Q: What does MACE-MPA-0 (machine-learned potential) give for cubic IrAgO$_{3}$ (space group Fd-3m, no. 227) (remark: without LO-TO splitting)?
A: The highest zone-center phonon frequency is 632 cm⁻¹.

Q: What does DFT (PBE) give for rhombohedral Al$_{5}$P$_{3}$As$_{2}$ (space group R3m, no. 160) ([0001] axis strained uniaxially by +1%) (remark: without LO-TO splitting)?
A: The highest zone-center phonon frequency is 441 cm⁻¹.

Task: estimate the r2SCAN meta-GGA result for trigonal AlGaN$_{2}$ (space group P3m1, no. 156) (remark: without LO-TO splitting).
Answer: highest zone-center phonon frequency 720 cm⁻¹

Task: estimate the DFT (PBE) result for zinc-blende AlP (-3% biaxial strain in (110), no Poisson relaxation) (remark: without LO-TO splitting).
Answer: highest zone-center phonon frequency 461 cm⁻¹
As measured, unstrained AlP (F-43m) has a zone-centre TO phonon of 13.2 THz, or 440.3 cm⁻¹.

Q: What does r2SCAN meta-GGA give for orthorhombic TaWSi$_{4}$ (space group Cmmm, no. 65) (remark: without LO-TO splitting)?
A: The highest zone-center phonon frequency is 409 cm⁻¹.

Q: What does r2SCAN meta-GGA give for half-Heusler TiNiGe (space group F-43m, no. 216) (remark: without LO-TO splitting)?
A: The highest zone-center phonon frequency is 290 cm⁻¹.

Task: estimate the DFT (PBEsol) result for rock-salt HfN (space group Fm-3m) (remark: without LO-TO splitting).
Answer: highest zone-center phonon frequency 505 cm⁻¹

Q: What does DFT (PBEsol) give for LiTi2N3 (space group Cmcm) (remark: without LO-TO splitting)?
A: The highest zone-center phonon frequency is 790 cm⁻¹.

Task: estimate the MACE-MPA-0 (machine-learned potential) result for tetragonal Pb$_{2}$NiWO$_{6}$ (space group I4/m, no. 87) (remark: without LO-TO splitting).
Answer: highest zone-center phonon frequency 794 cm⁻¹

Q: What does MACE-MPA-0 (machine-learned potential) give for Ba2HgGeO5 (space group Pmm2) (remark: without LO-TO splitting)?
A: The highest zone-center phonon frequency is 738 cm⁻¹.

Task: estimate the r2SCAN meta-GGA result for AlB2-type ThAl$_{2}$ (+2.4% strain along the [0001] axis, no transverse cell relaxation) (remark: without LO-TO splitting).
Answer: highest zone-center phonon frequency 395 cm⁻¹

Task: estimate the PET-OMat-S (machine-learned potential) result for monoclinic RbFeTe$_{2}$ (space group C2/c, no. 15) (remark: without LO-TO splitting).
Answer: highest zone-center phonon frequency 242 cm⁻¹

Task: estimate the rev-vdW-DF2 result for orthorhombic Al$_{2}$B$_{2}$N$_{3}$P (space group Pmm2, no. 25) (remark: without LO-TO splitting).
Answer: highest zone-center phonon frequency 1401 cm⁻¹

Task: estimate the DFT (PBEsol) result for zinc-blende CdTe ([111] axis strained uniaxially by +0.5%) (remark: without LO-TO splitting).
Answer: highest zone-center phonon frequency 141 cm⁻¹
Experimentally, unstrained CdTe (F-43m) has a highest zone-centre phonon of 141 cm⁻¹ (Raman scattering).

Q: What does DFT (PBEsol) give for HfTiSiGe (space group Pmmm) (remark: without LO-TO splitting)?
A: The highest zone-center phonon frequency is 314 cm⁻¹.

Task: estimate the PET-OMat-S (machine-learned potential) result for orthorhombic SrZrSi$_{2}$ (space group Amm2, no. 38) (remark: without LO-TO splitting).
Answer: highest zone-center phonon frequency 371 cm⁻¹

Task: estimate the MACE-MPA-0 (machine-learned potential) result for LaYAl2O6 (space group R32) (remark: without LO-TO splitting).
Answer: highest zone-center phonon frequency 730 cm⁻¹

Task: estimate the MACE-MPA-0 (machine-learned potential) result for HfPbSi2O8 (space group I-4m2) (remark: without LO-TO splitting).
Answer: highest zone-center phonon frequency 918 cm⁻¹

Q: What does PET-OMat-S (machine-learned potential) give for monoclinic SnPb$_{6}$Ge$_{7}$ (space group C2, no. 5) (remark: without LO-TO splitting)?
A: The highest zone-center phonon frequency is 193 cm⁻¹.

Q: What does SevenNet-0 (machine-learned potential) give for zinc-blende GaSb (space group F-43m) (+1% biaxial strain in the (001) plane) (remark: without LO-TO splitting)?
A: The highest zone-center phonon frequency is 180 cm⁻¹.
In the lab, unstrained GaSb (zinc blende, F-43m) shows a highest zone-centre phonon of 225.6 cm⁻¹ (Raman scattering).

Q: What does PBE+D3(BJ) give for trigonal WMoS$_{4}$ (space group P-3m1, no. 164) ((0001) biaxial strain, ε = +0.5%) (remark: without LO-TO splitting)?
A: The highest zone-center phonon frequency is 466 cm⁻¹.

Task: estimate the MACE-MPA-0 (machine-learned potential) result for trigonal SnZn$_{2}$S$_{3}$ (space group P3m1, no. 156) (remark: without LO-TO splitting).
Answer: highest zone-center phonon frequency 312 cm⁻¹

Task: estimate the DFT (PBEsol) result for ScAlO3 (space group Pm-3m) (remark: without LO-TO splitting).
Answer: highest zone-center phonon frequency 893 cm⁻¹

Q: What does PET-OMAD-S+D3(BJ) (machine-learned potential) give for trigonal MgCd$_{5}$Te$_{6}$ (space group P3m1, no. 156) (remark: without LO-TO splitting)?
A: The highest zone-center phonon frequency is 270 cm⁻¹.

Task: estimate the DFT (PBE) result for cubic Ta$_{3}$NbC$_{4}$ (space group Pm-3m, no. 221) ((001) biaxial strain, ε = +0.8%) (remark: without LO-TO splitting).
Answer: highest zone-center phonon frequency 615 cm⁻¹

Q: What does MACE-MPA-0 (machine-learned potential) give for hexagonal HgTe (space group P6$_{4}$22, no. 181) (remark: without LO-TO splitting)?
A: The highest zone-center phonon frequency is 124 cm⁻¹.
Measurements on HgTe (zinc blende, F-43m) find a highest zone-centre phonon of 116 cm⁻¹ (film, 1.5 K, resonant Raman scattering).

Task: estimate the SevenNet-l3i5 (machine-learned potential) result for Mg3HfSn2O9 (space group P4/mmm) (remark: without LO-TO splitting).
Answer: highest zone-center phonon frequency 843 cm⁻¹

Q: What does MACE-MPA-0 (machine-learned potential) give for orthorhombic ScPb$_{2}$TaO$_{6}$ (space group Amm2, no. 38) (+1% strain along the [001] axis, no transverse cell relaxation) (remark: without LO-TO splitting)?
A: The highest zone-center phonon frequency is 707 cm⁻¹.
Measurements on unstrained ScPb2TaO6 (Fm-3m) find a highest zone-centre phonon of 830 cm⁻¹ (Raman scattering).

Task: estimate the MACE-MPA-0 (machine-learned potential) result for orthorhombic In$_{3}$GaSb$_{4}$ (space group Pmm2, no. 25) (remark: without LO-TO splitting).
Answer: highest zone-center phonon frequency 191 cm⁻¹

Q: What does SevenNet-0 (machine-learned potential) give for Sn2SSe (space group P3m1) (on the lattice of Pb2SSe) (remark: without LO-TO splitting)?
A: The highest zone-center phonon frequency is 174 cm⁻¹.

Task: estimate the DFT (PBEsol) result for 2H-CuAlO2 (space group P63/mmc) (remark: without LO-TO splitting).
Answer: highest zone-center phonon frequency 834 cm⁻¹
When CuAlO2 (delafossite, R-3m) is measured, the highest zone-centre phonon is 767 cm⁻¹ (powder, Raman spectroscopy).

Task: estimate the DFT (PBE) result for a 2D slab of GeSe (under an in-plane biaxial strain of +1.5%) (remark: without LO-TO splitting).
Answer: highest zone-center phonon frequency 234 cm⁻¹